PET-OMat-S (machine-learned potential) gives hexagonal ZrPd2Sb in P63/mmc (constrained to the ZrNi2Sb lattice) an elastic modulus C44 of 89.12 GPa, a Poisson's ratio (Voigt–Reuss–Hill average) of 0.399, an aggregate compressional wave velocity V_P of 5.910 km/s, a S-wave velocity of the polycrystalline material of 2.418 km/s and a Θ_D (elastic) of 322.9 K.
PET-OMat-S (machine-learned potential) gives Ni6AlTe2 in I4mm an elastic modulus C44 of 56.66 GPa, a Poisson's ratio (Voigt–Reuss–Hill average) of 0.321, an aggregate compressional wave velocity V_P of 4.727 km/s, a S-wave velocity of the polycrystalline material of 2.427 km/s and a Θ_D (elastic) of 331.2 K.
HSE06 gives Co2FeSi in Fm-3m an elastic modulus C44 of 157.8 GPa, a largest single-site spin moment (m_max) of 3.312 Bohr magnetons, a Poisson's ratio (Voigt–Reuss–Hill average) of 0.256, an aggregate compressional wave velocity V_P of 7.163 km/s, a S-wave velocity of the polycrystalline material of 4.103 km/s and a Θ_D (elastic) of 609.0 K. Measurements on it find an ordered moment of 2.6 μB (L2_1 full Heusler, for Fe, 300 K, XMCD at L2).
PET-OMat-S (machine-learned potential) gives tetragonal Pu3Ge in P4mm (remark: doubtful) an elastic modulus C44 of 62.26 GPa, a maximum zone-centre vibrational frequency of the computational cell of 155.8 1/cm, a Poisson's ratio (Voigt–Reuss–Hill average) of 0.110, an aggregate compressional wave velocity V_P of 2.404 km/s, a S-wave velocity of the polycrystalline material of 1.591 km/s and a Θ_D (elastic) of 185.7 K.
EAM (force field) gives rhombohedral Co2Pt3Ni2 in R3m an elastic modulus C44 of 59.55 GPa, a Poisson's ratio (Voigt–Reuss–Hill average) of 0.361, an aggregate compressional wave velocity V_P of 4.304 km/s, a S-wave velocity of the polycrystalline material of 2.009 km/s and a Θ_D (elastic) of 288.4 K.
MACE-MPA-0 (machine-learned potential) predicts that rhombohedral AgRh2CoAl4 in R-3m has an elastic modulus C44 of 55.45 GPa, a Poisson's ratio (Voigt–Reuss–Hill average) of 0.335, an aggregate compressional wave velocity V_P of 5.782 km/s, a S-wave velocity of the polycrystalline material of 2.880 km/s and a Θ_D (elastic) of 401.8 K.
SevenNet-l3i5 (machine-learned potential) gives SrPtCu4 in P-6m2 an elastic modulus C44 of 35.04 GPa, a Poisson's ratio (Voigt–Reuss–Hill average) of 0.341, an aggregate compressional wave velocity V_P of 3.862 km/s, a S-wave velocity of the polycrystalline material of 1.899 km/s and a Θ_D (elastic) of 248.4 K.
PET-OMat-S (machine-learned potential) predicts that tetragonal Mn6In2N in P4/mmm has an elastic modulus C44 of 60.72 GPa, a Poisson's ratio (Voigt–Reuss–Hill average) of 0.131, an aggregate compressional wave velocity V_P of 3.700 km/s, a S-wave velocity of the polycrystalline material of 2.410 km/s and a Θ_D (elastic) of 329.5 K.
PET-OMAD-S (machine-learned potential) gives trigonal Cs2PdTeO6 in P-3m1 an elastic modulus C44 of 1.28 GPa and a Poisson's ratio (Voigt–Reuss–Hill average) of 0.339.
PET-OMat-S (machine-learned potential) predicts that hexagonal Cr5Ge3C in P63/mcm has an elastic modulus C44 of 94.58 GPa, a Poisson's ratio (Voigt–Reuss–Hill average) of 0.240, an aggregate compressional wave velocity V_P of 6.014 km/s, a S-wave velocity of the polycrystalline material of 3.519 km/s and a Θ_D (elastic) of 506.9 K.
SevenNet-0 (machine-learned potential) predicts that trigonal Ir2Cu4Al9 in P-3m1 has an elastic modulus C44 of 18.99 GPa, a Poisson's ratio (Voigt–Reuss–Hill average) of 0.420, an aggregate compressional wave velocity V_P of 4.747 km/s, a S-wave velocity of the polycrystalline material of 1.760 km/s and a Θ_D (elastic) of 239.2 K.
PET-MAD-S 1.6 (machine-learned potential) predicts that trigonal HfZr3Ti3Mg in P3m1 has an elastic modulus C44 of 21.98 GPa, a Poisson's ratio (Voigt–Reuss–Hill average) of 0.365, an aggregate compressional wave velocity V_P of 4.292 km/s, a S-wave velocity of the polycrystalline material of 1.979 km/s and a Θ_D (elastic) of 240.8 K.
MACE-MPA-0 (machine-learned potential) gives Y6O6TeS2 in P-31m an elastic modulus C44 of 60.26 GPa, a Poisson's ratio (Voigt–Reuss–Hill average) of 0.259, an aggregate compressional wave velocity V_P of 5.677 km/s, a S-wave velocity of the polycrystalline material of 3.236 km/s and a Θ_D (elastic) of 411.5 K.
PBEsol gives SrAuAs in P63/mmc (on the lattice of SrAuP) an elastic modulus C44 of 36.35 GPa, a Poisson's ratio (Voigt–Reuss–Hill average) of 0.289, an aggregate compressional wave velocity V_P of 4.118 km/s, a S-wave velocity of the polycrystalline material of 2.244 km/s and a Θ_D (elastic) of 264.0 K.
PET-OMat-S (machine-learned potential) predicts that rhombohedral V3Ru4Zn in R-3m has an elastic modulus C44 of 89.33 GPa, a Poisson's ratio (Voigt–Reuss–Hill average) of 0.310, an aggregate compressional wave velocity V_P of 6.112 km/s, a S-wave velocity of the polycrystalline material of 3.209 km/s and a Θ_D (elastic) of 448.0 K.
MACE-MPA-0 (machine-learned potential) predicts that rhombohedral RbBe4P3 in R-3m has an elastic modulus C44 of 33.53 GPa, a Poisson's ratio (Voigt–Reuss–Hill average) of 0.231, an aggregate compressional wave velocity V_P of 6.861 km/s, a S-wave velocity of the polycrystalline material of 4.058 km/s and a Θ_D (elastic) of 529.9 K.